How well do first-principles methods describe Ca3SnH2 (Cmcm)?

Volume. Calculations give 22.19 Å³/atom with PET-OMat-S (machine-learned potential), 21.66 Å³/atom with r2SCAN+rVV10, 22.07 Å³/atom with HSE06, 21.29 Å³/atom with PBEsol and 21.93 Å³/atom with r2SCAN. Experiment gives 21.93 Å³/atom (296 K, diffraction).